formula; symmetry; case; theory; remark; result; observed
monoclinic V₃CrCoB₄; Cm; spin-orbit: if heavy; phonons alone in r2SCAN, at 300 K; -; "phonon-limited electrical resistivity at 300 K 29.23 micro-ohm cm; electronic mean free path ℓ at T = 300 K from r²SCAN, with any spin–orbit coupling correction included 5.6 nm"; -
monoclinic Ba₆Ga₂O; P2₁/c; -; DFT (r2SCAN); the magnetic order is undecided; net spin moment 0.13 μB/atom; -
orthorhombic KCo₄Te₄; Amm2; -; DFT (r2SCAN); -; net spin moment 0.00 μB/atom; -
2H-cuprous ferrite; P6₃/mmc; -; r2SCAN+U; -; K0 161 GPa; CuFeO2 (3-layer polytype, R-3m): bulk modulus 156 GPa (powder, high-pressure XRD to 10 GPa)
hexagonal LuYO₃; P6₃cm; -; DFT (r2SCAN); -; "rigidity modulus 67 GPa; Young's modulus of elasticity 175 GPa"; -
orthorhombic Rb₂AgGaAs₂; Ibam; -; DD-r2SCANH with spin-orbit coupling; -; DD-r2SCANH minimum direct gap minus fundamental gap 0.04 eV; -
nitratine (sodium nitrate); -; (101̄4) surface; DFT (r2SCAN); -; surface energy σ 0.20 J/m^2; -
rhombohedral lithium metavanadate (LiVO₃); R3c; -; DFT (r2SCAN); -; "high-frequency relative permittivity 5.44; minimum optical phonon frequency at q = 0 184 cm^-1; maximum zone-center phonon frequency with LO-TO splitting 930 cm^-1; mean wavenumber of the polar vibrational modes 281 cm^-1"; -
orthorhombic LiAl₃Si₆; Pmma; -; DFT (PBEsol); -; "rigidity modulus 45 GPa; Young's modulus of elasticity 115 GPa"; -
AgMnSe2; I-42d; -; DFT (r2SCAN); -; "largest site-resolved magnetic moment 3.96 μB; magnetic polarization J 0.47 T; magnitude of the spin polarization at the Fermi level 100 %; magnetic energy difference ΔE = E_other − EFM (lowest-energy other order) 100 meV per magnetic atom"; -
tetragonal ScAgCd; I4mm; -; r2SCAN+rVV10; the magnetic order is undecided; "largest site-resolved magnetic moment 0.22 μB; magnetic polarization J 0.00 T; magnitude of the spin polarization at the Fermi level 0.00 %; magnetic energy difference ΔE = E_other − EFM (lowest-energy other order) -1 meV per magnetic atom"; -
hexagonal Si₂CN₄; P6₃/m; -; r2SCAN+rVV10; -; volume 11.2 A^3/atom; -
orthorhombic EuBe₈As₂P₄; Immm; -; r2SCAN+rVV10; the magnetic order is undecided; net spin moment 0.47 μB/atom; -
rhombohedral NaBi₂CuTe₄; R3m; carriers: holes, per-atom: 0.05; DFT (r2SCAN); -; "SC transition temperature (r2SCAN, hole-doped, 0.05 h⁺/atom) 0.0 K; r2SCAN superconducting transition temperature from anisotropic theory with 0.05 holes per atom 0.0 K; λ (r2SCAN, 0.05 holes/atom) 0.31; ω_log (r2SCAN, 0.05 holes/atom) 5.6 meV"; -
tetragonal ScZr₄Os₅; P4/m; -; the bands' velocities (r2SCAN, with PBEsol's spin-orbit correction); -; plasma energy ħω_p (r2SCAN) 4.70 eV; -
orthorhombic Rb₂CuTaTe₄; Fddd; -; DFT (r2SCAN); -; electronic contribution to the dielectric constant from r2SCAN 5.92; -
monoclinic BaCo₂Mn₂O₈; C2/m; temperature: 300; Boltzmann equation in r2SCAN+U; without scattering by spins; "average lattice thermal conductivity at 300 K from the Boltzmann transport equation with r2SCAN+U 28.19 W m-1 K-1; r2SCAN+U phonon thermal conductivity at 300 K in the direction of poorest heat conduction 4.09 W m-1 K-1; r2SCAN+U anisotropy ratio (max/min) of the lattice thermal conductivity at 300 K 10.5"; -
elpasolite K₂NaFeF₆; -; -; DFT (r2SCAN); -; net spin moment 0.00 μB/atom; -
monoclinic SiSF₈; P2₁/m; -; r2SCAN+rVV10; -; formation energy per atom -2.59 eV atom⁻¹; -
(331)-oriented cubic PbTh₇O₁₆ surface; Fm3̄m; -; DFT (r2SCAN); -; surface energy σ 1.11 J/m^2; -
chalcopyrite AgInSe2; I-42d; -; r2SCAN+rVV10; -; volume 27.6 A^3/atom; volume 27.27 Å³/atom (diffraction)
trigonal B₂P₂O₇F₂; P3; -; DFT (r2SCAN); -; calculated bandgap 7.64 eV; -
Rb2Au3; Immm; -; DFT (r2SCAN); -; "density 8.68 g/cm3; energy relative to the most stable decomposition products -23 meV per atom; crystal binding energy relative to isolated atoms 2.69 eV atom⁻¹; DOS at the Fermi level 0.19 per eV per atom"; -
orthorhombic CrIr₂V₃O₁₂; Imma; -; r2SCAN+U; the magnetic order is undecided; "largest site-resolved magnetic moment 2.39 μB; magnetic polarization J 0.14 T; magnetic energy difference ΔE = E_other − EFM (lowest-energy other order) 0.0 meV per magnetic atom"; -
Sc5As4Se; Immm; -; DFT (r2SCAN); -; "rigidity modulus 63 GPa; Young's modulus of elasticity 154 GPa"; -
monoclinic Sr₄La₄Al₆HfWO₂₄; C2/m; -; DFT (r2SCAN); -; "rigidity modulus 111 GPa; Young's modulus of elasticity 279 GPa"; -
(211)-oriented fluorite-type PtSn₂ surface; -; -; DFT (r2SCAN); -; workfunction 4.45 eV; -
(102)-oriented tetragonal Cu₅HgSn₂Te₄Se₄ surface; P4̄2m; -; DFT (r2SCAN); -; surface energy σ 0.38 J/m^2; -
(101̄1)-oriented rhombohedral CsPrS₂ surface; R3̄m; -; r2SCAN+rVV10; -; surface energy σ 0.61 J/m^2; -
(051)-oriented orthorhombic Re₈OsIr surface; Amm2; -; DFT (r2SCAN); -; surface energy σ 3.20 J/m^2; -
V2Mo2O11; P1; -; r2SCANh; -; "high-frequency relative permittivity 4.98; minimum optical phonon frequency at q = 0 36 cm^-1; maximum zone-center phonon frequency with LO-TO splitting 1103 cm^-1; maximum principal-axis Born charge Z* for Mo 10.15 e; highest principal index of refraction 2.46"; -
monoclinic BiMgVO₅; P2₁/c; -; hybrid DFT (HSE06); -; "calculated direct gap Eg^dir 4.52 eV; density 5.41 g/cm3; energy relative to the most stable decomposition products -21 meV per atom"; density 5.455 g/cm³ (powder, calculated from X-ray cell, X-ray diffraction)